r²SCAN gives cesium auride (CsAu) [Pm-3m, #221] ([001] axis strained by -3.6%, remaining dimensions unchanged) (remark: doubtful) a mean electron mass of 0.23 m_e.
Measurements on SnO2 (P42/mnm) find a = 4.72, c = 3.17 Å and a density of 6.95 g/cm³ (298 K). GGA-PBEsol gives cassiterite (tin dioxide) a lattice constant a of 4.771 Å, a lattice constant c of 3.213 Å, a density of 6.844 g/cm³, a mean distance to the nearest neighbour of 2.066 Å, a shortest distance from Sn to its first shell of neighbours of 2.066 Å and a longest distance from Sn to its first shell of neighbours of 2.071 Å.
DFT-LDA gives rock-salt strontium telluride a volume of 34.7 Å³/atom.
As measured, PbSe (Fm-3m) at ambient pressure has a longitudinal speed of sound of 3200 m/s (300 K, ultrasonic pulse-echo), a transverse speed of sound of 1.75 km/s (300 K, ultrasonic pulse-echo) and a Debye temperature of 138 K (200 K, calorimetric). PET-OMAD-S (machine-learned potential) predicts that B1 lead selenide (at 4 gigapascals) has a longitudinal speed of sound in a polycrystal of 3.312 km/s, a transverse speed of sound in a polycrystal of 1.645 km/s and an elastic Debye temperature of 184.5 K.
GGA-PBE predicts that MAX-phase Ti₂AlN (at 5 gigapascals) has a volume of 12.9 Å³/atom.
As measured, InP (F-43m) at ambient pressure has an electron mass of 0.077 m_e (at Γ). DFT-LDA gives ZB indium phosphide (at 4 gigapascals) a mean electron mass of 0.07 m_e.
Measurements on GeO2 (amorphous) find an optical gap of 5.6 eV (absorption edge, fused glass). HSE predicts that germania (GeO₂) [I4₁/amd, #141] has a computed band gap of 4.29 eV.
In the lab, CdTe (F-43m) at ambient pressure shows a volume of 34.01 Å³/atom (diffraction). Stillinger-Weber (force field) predicts that zinc-blende cadmium telluride (at 4 gigapascals) has a volume of 30.5 Å³/atom.
EAM (force field) gives TiMo₂ [I4/mmm, #139] an elastic constant C44 of 103.5 GPa, a Poisson's ratio (Hill average) of 0.294, a longitudinal speed of sound in a polycrystal of 6.320 km/s, a transverse speed of sound in a polycrystal of 3.413 km/s and an elastic Debye temperature of 449.3 K.
r²SCAN predicts that BaLi₅ [P6/mmm, #191] has a bulk modulus of 12 GPa.
PET-OMAD-S (machine-learned potential) gives WTaC2 [P3m1] an energy of formation of 0.27 eV/atom.
In the lab, unstrained YC2 (I4/mmm) shows a band gap of 0 eV (a metal, no gap). DFT-LDA gives yttrium dicarbide (YC₂) [P6/mmm, #191] (lattice parameters set to YB₂ values) a computed band gap of 0.00 eV.
PET-MAD-S 1.6 (machine-learned potential) gives yttrium hexaboride (YB₆) [Pm-3m, #221] (biaxial ε∥ = +3%, (001) plane) an energy relative to the unstrained cell of 23.41 meV/atom and a mean in-plane stress, positive in tension of 12.30 GPa.
PBEsol+SOC predicts that AuAg₂Cd [P-3m1, #164] has a density of states within about 0.2 eV of the Fermi level of 0.286 states/eV per atom and a mean Fermi velocity of 11.21 10⁵ m/s.
CHGNet 0.3.0 (machine-learned potential) predicts that GaBNP [P3m1, #156] ((0001)-plane biaxial strain: +3%, cell clamped out of plane) has an energy relative to the unstrained cell of 17.62 meV/atom and a mean in-plane stress, positive in tension of 7.631 GPa.
RPBE gives HfPtSi [F-43m, #216] a shear modulus (Hill average) of 62.82 GPa, a Young's modulus (Hill average) of 165.9 GPa, an elastic constant C11 of 214.8 GPa, an elastic constant C12 of 123.5 GPa and an elastic constant C44 of 77.82 GPa.